First-principles data

compound & space group & case & theory & remark & result & experimental value \\
\hline
TaRu$_2$Ag & Fm$\bar{3}$m & - & PBEsol & - & volume 15.1 A^3/atom & - \\
SrTi$_2$SnS$_6$ & P4/mmm & - & vdW-DF & - & density of states N(E) averaged over approximately E$_F$ ± 0.2 eV 0.285 states/eV per atom & - \\
HgZnSeTe & R3m & -3% biaxial strain in the (10-10) plane, other dimensions held & PBEsol & - & lowest zone-center optical phonon frequency (negative if imaginary) 13.03 cm-1 & - \\
In$_3$GaP$_4$ & Amm2 & (001)-plane biaxial strain: +1.5%, cell clamped out of plane & PBEsol & - & m$_h$* (harmonic average over directions) 0.120 m_e; energy difference ΔE with respect to the unstrained lattice 4.915 meV/atom; half-trace of the in-plane stress tensor (compression negative) 2.175 GPa & - \\
ScBiAl2O6 & R3 & - & PET-OMat-S (machine-learned potential) & - & bulk modulus K 159 GPa & - \\
Hf$_5$ZrN$_6$ & P2/m & +1% [010] uniaxial strain & r²SCAN & - & volume 11.6 A^3/atom & - \\
HSnPO$_3$ & - & freestanding sheet, in-plane uniaxial ε = +1.5%, ⊥ shortest lattice translation & PBEsol & - & calculated band gap 4.05 eV & - \\
SrHfO3 & Cmcm & - & PET-OMat-S (machine-learned potential) & - & total-energy difference E − E_I4/mcm -1.48 meV/atom & - \\
HfZrNbN$_3$ & P2$_1$/m & - & PBEsol & - & density of states N(E) averaged over approximately E$_F$ ± 0.4 eV 0.339 states/eV per atom & - \\
WTeCrMoSe$_{12}$ & P4 & - & PBE & - & density of states N(E) averaged over approximately E$_F$ ± 0.4 eV 0.270 states/eV per atom & - \\
MnFeNi2P2 & Pmn21 & - & PET-OMat-S (machine-learned potential) & - & E$_{form}$ -0.53 eV per atom & - \\
KLaFeTaO$_6$ & P4mm & - & HSE06 & not the ground state & largest local magnetic moment (spin contribution) 4.026 μ_B & - \\
CaHfCd2Sn4 & P4/mmm & - & PET-OMAD-S (machine-learned potential) & - & bulk modulus K 61 GPa & - \\
Zn6SeS2Te3 & P31m & - & Stillinger-Weber (force field) & - & isotropic shear modulus μ (Hill approximation) 35.25 GPa; polycrystalline Young's modulus (Hill) 93.47 GPa; stiffness matrix element C11 158.9 GPa; stiffness matrix element C12 78.96 GPa; stiffness matrix element C13 55.27 GPa; stiffness matrix element C33 121.9 GPa & - \\
δ-HAlO$_2$ & Pmn2$_1$ & under 10 GPa & PBE & - & lowest zone-center optical phonon frequency (negative if imaginary) 282.9 cm-1; mean high-frequency relative permittivity 3.181; mean long-wavelength refractive index 1.784 & HAlO2 (boehmite, Cmcm) at ambient pressure: refractive index = 1.66 (average index) \\
germanium monosulfide & R3m & -1.5% equibiaxial strain in (0001) & MACE-MPA-0 (machine-learned potential) & doubtful: it relaxed to a cell whose proportions differ from the given one's by over 8% & volume 20.9 A^3/atom & unstrained GeS (Pnma): volume = 20.48 Å³/atom (diffraction) \\
TiMoSe$_4$ & P$\bar{6}$m2 & - & LDA & - & density of states N(E) averaged over approximately E$_F$ ± 0.2 eV 0.247 states/eV per atom & - \\
Heusler Ru$_2$HfSn & - & - & PBEsol & - & volume 16.1 A^3/atom & - \\
Zn$_6$SSe$_2$Te$_3$ & P3m1 & - & r²SCAN & - & m$_e$* 0.14 m_e & - \\
Ba$_3$Sn$_2$Te$_7$ & I4/mmm & - & r²SCAN & - & volume 38.2 A^3/atom & - \\
hexagonal zinc telluride & P6$_3$mc & - & r2SCAN+D3(BJ) & - & calculated band gap 1.94 eV & ZnTe (P63mc): band gap = 2.3 eV (nanostructure, micro-photoluminescence of single nanowires at room temperature) \\
CaSrO$_4$ & I422 & +3% strain along the [001] axis, no transverse cell relaxation & vdW-DF2 & - & lowest zone-center optical phonon frequency (negative if imaginary) 154.4 cm-1 & - \\
trilithium phosphate & Pmn2$_1$ & with the lattice vectors of Li$_3$VO$_4$ & PBE & - & calculated min. direct gap 5.508 eV & unstrained Li3PO4 (γ, Pnma): band gap = 8.0 eV (single crystal) \\
Al$_3$Ge & P6$_3$/mmc & - & PBE & - & D$_{calc}$ 3.687 g/cm3; average nearest-neighbor distance ⟨d$_{NN}$⟩ 2.870 Å; a-axis lattice constant 5.757 Å; lattice parameter c 4.819 Å; Al-site bond length averaged over the 12 nearest neighbours 2.902 Å & - \\